[WC] Na2Te [P4/nmm]: cell volume per atom = 30 Å³ per atom [measured: Na2Te (Fm-3m): volume = 32.42 Å³/atom (diffraction)]
[DFT-LDA] GaAu [P-6m2]: calculated VBM–CBM gap = 0.0 eV [measured: GaAu (B31, Pnma): band gap = 0 eV (a metal, no gap)]